Calculated properties

D024 TiPt$_3$ (P6$_3$/mmc), biaxially strained by -1% in the (0001) plane | r2SCAN meta-GGA | volume 14.9 Å³/atom [experiment: unstrained TiPt3 (P-3m1): volume = 14.61 Å³/atom (diffraction)]
Ni$_2$Cu$_3$Au$_3$ (P2/m) | r2SCAN meta-GGA | formation energy 0.07 eV/atom